With LDA+SOC, we obtain for VHg (R3̄m) (remark: not the ground state) a net spin moment of 0.0 μB per atom.
With BEEF-vdW, we obtain for FeCo₂Pb (Fm3̄m) a net spin moment of 1.5 μB per atom.
Calculations on FeCo₄Pt (P6/mmm) with PBEsol+SOC yield a net spin moment of 1.6 μB per atom.
With HSE06, we obtain for Pb₃MnBi₂O₉ (P3̄m1) (lattice parameters set to Ba₃MnBi₂O₉ values) a net spin moment of 0.2 μB per atom.
Calculations on Y₆OsO₁₂ (R3̄) with r2SCAN yield a net spin moment of 0.1 μB per atom.
Calculations on Mg₂RuFeO₆ (R3) (R3 ordering, 23% unlike pairs) with HSEsol (remark: doubtful: the run may have ended in a false, metastable or unconverged electronic or spin state) yield a net spin moment of 0.3 μB per atom.
With r2SCAN, we obtain for V₃FeAl₂C₂ (P3m1) (remark: doubtful: the run may have ended in a false, metastable or unconverged electronic or spin state) a net spin moment of 0.0 μB per atom.
Calculations on CsYMnCl₆ (P3̄1m) with r2SCAN yield a net spin moment of 0.6 μB per atom.
With PBEsol+SOC, we obtain for Ce₂S₂Te (I4/mmm) a net spin moment of 0.4 μB per atom.
Calculations on PuSi2 (Cmmm) with LDA yield a net spin moment of 0.0 μB per atom.
Calculations on Co₆PtNi (C2/m) (uniaxially strained by +2.4% along [100]) with r2SCAN yield a net spin moment of 1.5 μB per atom.
With HSE06, we obtain for MgFeRh₄Al₂ (P4/mmm) a net spin moment of 0.6 μB per atom.
With PBEsol+SOC, we obtain for ordered CdMnSe₀.₅Te₁.₅ (P3m1) a net spin moment of 1.2 μB per atom.
Calculations on CoIrPt4 (Cmmm) with LAK yield a net spin moment of 0.8 μB per atom.
With SCAN, we obtain for AgVS₂ (R3m) (lattice parameters set to NaVS₂ values) a net spin moment of 0.5 μB per atom.
When Co0.5Mn0.5B (alloy, Pnma) at ambient pressure is measured, the saturation moment per atom is 0.4245 μB (VSM). With LDA, we obtain for MnCoB₂ (Pmc2₁) (pressure: 8 GPa) a net spin moment of 0.1 μB per atom.
With PBEsol, we obtain for RuCrSb₂ (Pmc2₁) (spin spiral, turn angle 90°) a net spin moment of 0.0 μB per atom.
With PBEsol+SOC, we obtain for SrMnAl₆ (P4/mmm) a net spin moment of 0.3 μB per atom.
With PBEsol+SOC, we obtain for Ti₂FeCo₉ (P4/mmm) a net spin moment of 0.9 μB per atom.
With LDA, we obtain for Fe₃CoPdCu (P3m1) a net spin moment of 1.6 μB per atom.
With HSEsol, we obtain for Gd₂Ag₂In (P4/mbm) (lattice parameters set to Gd₂Ni₂In values) a net spin moment of 3.0 μB per atom.
Calculations on ScMnAu₂ (P4/mmm) with MS1 (remark: not the ground state) yield a net spin moment of 1.1 μB per atom.
With TM, we obtain for La2MnZnAs2Se2 (P-4m2) (remark: not the ground state) a net spin moment of 0.0 μB per atom.
With LDA, we obtain for defect chalcopyrite manganese selenogallate (uniaxially strained by -0.5% along [001]) a net spin moment of 0.7 μB per atom.
With PBEsol, we obtain for Sc₂Ni₉Ga (P4/mmm) ((001) plane strained biaxially by +2.4%, remaining dimensions unchanged) (remark: doubtful: the run may have ended in a false, metastable or unconverged electronic or spin state) a net spin moment of 0.0 μB per atom.
With HSE06, we obtain for CaNiO₂ (P4/mmm) (pressure: 4 GPa) (remark: doubtful) a net spin moment of 0.0 μB per atom.
With PBEsol+U, we obtain for SrFeBi₂O₆ (R3) (uniaxially strained by +3% along [0001]) a net spin moment of 0.4 μB per atom.
With HSE06, we obtain for CsPrCdSe₃ (Cmcm) (-1% (001) biaxial strain) a net spin moment of 0.3 μB per atom.
With r2SCAN, we obtain for Heusler MnPd₂In ((001) plane strained biaxially by +3%, remaining dimensions unchanged) a net spin moment of 1.1 μB per atom.
Calculations on chromium thiochloride (P3m1) (pressure: 4 GPa) with rev-vdW-DF2 yield a net spin moment of 1.0 μB per atom.
Calculations on MnAgGa2Te4 (I-42m) with LDA yield a net spin moment of 0.5 μB per atom.
Calculations on Ta₈NiC₄S₈ (R3̄m) ((0001) plane strained biaxially by +1%, remaining dimensions unchanged) with PBEsol yield a net spin moment of 0.0 μB per atom.